We ran HSE06 hybrid DFT on CsNbB2O6 (Pmn21) and found that its computed minimum direct band gap is 5.33 eV.
When sulvanite Cu3VS4 (P-43m) (on the r2SCAN structure) is calculated with PBEsol-1/2, the computed minimum direct band gap is 1.81 eV.
When α-aluminum oxyhydroxide is calculated with r2SCAN0, the computed minimum direct band gap is 9.06 eV.
We ran HLE17 on KV2O4(IO3)3 (Ima2) (on the r2SCAN structure) and found that its computed minimum direct band gap is 1.71 eV.
When Cs2Ba3(P2O7)2 (P212121) (on the r2SCAN structure) is calculated with G0W0 from HSE06, the computed minimum direct band gap is 8.45 eV.
We ran LC-ωPBE on B1 rubidium fluoride (at the r²SCAN equilibrium geometry) and found that its computed minimum direct band gap is 13.42 eV. In the lab, it shows a band gap of 10.3 eV (rock salt, mostly low-temperature values).
When zinc-blende indium phosphide (F-43m, #216) (geometry from r2SCAN plus rVV10 nonlocal correlation) is calculated with QSGW with the vertex, the computed minimum direct band gap is 1.45 eV. Experimentally, InP (F-43m) has a band gap of 1.34 eV (298 K).
When orthorhombic Cs2ZnGe3Se8 (P2_12_12_1, #19) is calculated with B3LYP (remark: it relaxed far from the starting structure), the computed minimum direct band gap is 2.73 eV. As measured, Cs2ZnGe3Se8 (P212121) has a band gap of 2.31 eV (orthorhombic).
When cubic YNiSb (F-43m, #216) (at the r²SCAN equilibrium geometry) is calculated with B3LYP, the computed minimum direct band gap is 1.87 eV.
When tetragonal Tl2TeBr6 (P4/mnc, #128) is calculated with HSE06+D3 (remark: D3 may have made this false), the computed minimum direct band gap is 2.85 eV. As measured, it has an optical gap of 2.06 eV (optical).
When cubic thallium vanadium sulfide (I-43m, #217) (geometry from r2SCAN plus rVV10 nonlocal correlation) is calculated with DD-RSH-CAM with spin-orbit coupling, the computed minimum direct band gap is 2.97 eV. Measurements on it find an optical gap of 1.8 eV (optical transmittance edge).
We ran HSEsol on trippkeite copper(II) metaarsenite and found that its computed minimum direct band gap is 3.70 eV.
When orthorhombic nickel sulfate (Cmcm, #63) is calculated with BLYP, the computed minimum direct band gap is 1.37 eV.
When monoclinic Rb3Nb2AsSe11 (Cc, #9) is calculated with HSEsol, the computed minimum direct band gap is 2.03 eV.
We ran HSEsol on lorándite TlAsS2 and found that its computed minimum direct band gap is 2.30 eV. Experiment gives TlAsS2 (P21/c) a band gap of 1.8 eV (lorandite).
When orthorhombic SiP (Cmc21) (on the r2SCAN+rVV10 structure) is calculated with LC-ωPBE, the computed minimum direct band gap is 6.41 eV. In experiments on it, the band gap is 1.71 eV.
We ran r2SCAN meta-GGA on marokite (CaMn2O4) and found that its computed minimum direct band gap is 1.98 eV.
We ran HSE06 with spin-orbit coupling on defect chalcopyrite HgIn2Te4 (I-4, #82) (geometry from r2SCAN plus rVV10 nonlocal correlation) and found that its computed minimum direct band gap is 0.99 eV. In the lab, it shows a band gap of 0.86 eV.
When orthorhombic indium(I) iodide (Cmcm, #63) (geometry from r2SCAN plus rVV10 nonlocal correlation) is calculated with evGW0, the computed minimum direct band gap is 2.16 eV.
We ran HSE06, corrected for spin-orbit coupling on rhombohedral CsYTe3O8 (R-3, #148) and found that its computed minimum direct band gap is 4.74 eV.
When CsCl-type cesium bromide (Pm-3m, #221) (geometry from r2SCAN plus rVV10 nonlocal correlation) is calculated with QSGW with the vertex, the computed minimum direct band gap is 7.57 eV. In the lab, CsBr (Pm-3m) shows a band gap of 7.3 eV (CsCl type, mostly low-temperature values).
We ran r2SCAN meta-GGA on α-iron tetraphosphide and found that its computed minimum direct band gap is 1.27 eV. In experiments on it, the band gap is 0.32 eV (monoclinic, 300 K, thermal gap, twice the resistivity activation energy, resistivity vs temperature).
We ran G0W0 from r2SCAN on sillenite-type Bi12GeO20 (at the r²SCAN equilibrium geometry) and found that its computed minimum direct band gap is 4.19 eV.
When LaSbS2Br2 (P21/c) is calculated with HSE06 hybrid DFT, the computed minimum direct band gap is 3.20 eV.